Computed values

Br6 Cs1 Hg1 Y1 in P312, no. 149, at a pressure of 2 GPa by evGW@r²SCAN -> calculated band gap 4.6 eV
CsNaTiO3 in Cmcm by r2SCAN -> volume per atom 16 Å³ per atom
Ag2 H3 Rb1 in Immm, no. 71 by r²SCAN+D4 -> ΔEf 0.0 eV atom⁻¹
2H-aluminum nitride, uniaxial strain ∥ [0001]: +0.5% by LDA -> volume per atom 10 Å³ per atom [experimental value: unstrained AlN (P63mc): volume = 10.43 Å³/atom (diffraction)]
As4 Ga5 In1 N1 P1 in Pmm2, no. 25 by MACE-MPA-0 (machine-learned potential) -> shear modulus (VRH average) 35.11 GPa, aggregate Young's modulus Y (VRH) 90.58 GPa, Poisson's ratio (Voigt–Reuss–Hill average) 0.290, Vickers hardness HV from an empirical formula 5.301 GPa, longitudinal sound velocity vl (polycrystalline) 4.798 km/s, transverse sound velocity vt of the polycrystalline aggregate 2.609 km/s
Cd2MnI6 in P-31m, on the lattice of Ca2MnI6 by r²SCAN+rVV10 -> magnetization M 0.6 Bohr magnetons per atom
WMo5Pt2 in P-4m2 by PET-OMat-S (machine-learned potential) -> K0 252 GPa
SnO2 (tin dioxide) in Pbca, no. 61 by LDA -> calculated band gap 1.3 eV [experimental value: SnO2 (phase not stated): band gap = 3.6 eV (macroscopic bulk)]